Simulation summary

monoclinic PTaBr8 in P2/m / PBE+D3(BJ) (remark: doubtful: the gap is so narrow that the bands may be inverted) / electron effective mass: 0.43 electron masses
trigonal ordered Ge0.75Si0.25 in P3m1 / DFT (PBEsol) / volume: 22.3 Å³ per atom
rhombohedral CdZnSi2O6 in R3 / MACE-MPA-0 (machine-learned potential) / bulk modulus: 105 GPa
CuPt-ordered In0.5Ga0.5Sb, -1.6% biaxial strain in the (0001) plane / PBE+D3(BJ) / energy relative to the unstrained cell: 4.915 meV/atom / mean in-plane stress, positive in tension: -1.546 GPa
trigonal Ga3AlAs3Sb in P3m1, -1.2% biaxial strain in the (10-10) plane / PET-OMat-S (machine-learned potential) / volume: 25.0 Å³ per atom
tetragonal TlPbI2Br in P4/mmm / DFT (PBEsol) / volume: 44.8 Å³ per atom
tetragonal HfZrGe2O8 in I-4, -1% biaxial strain in the (001) plane / HSE06@PBE / calculated smallest direct gap: 6.208 eV
platinum, at 5 GPa / AM05 / calculated band gap: 0.00 eV; vs experiment: Pt (Fm-3m) at ambient pressure: band gap 0 eV (a metal, no gap)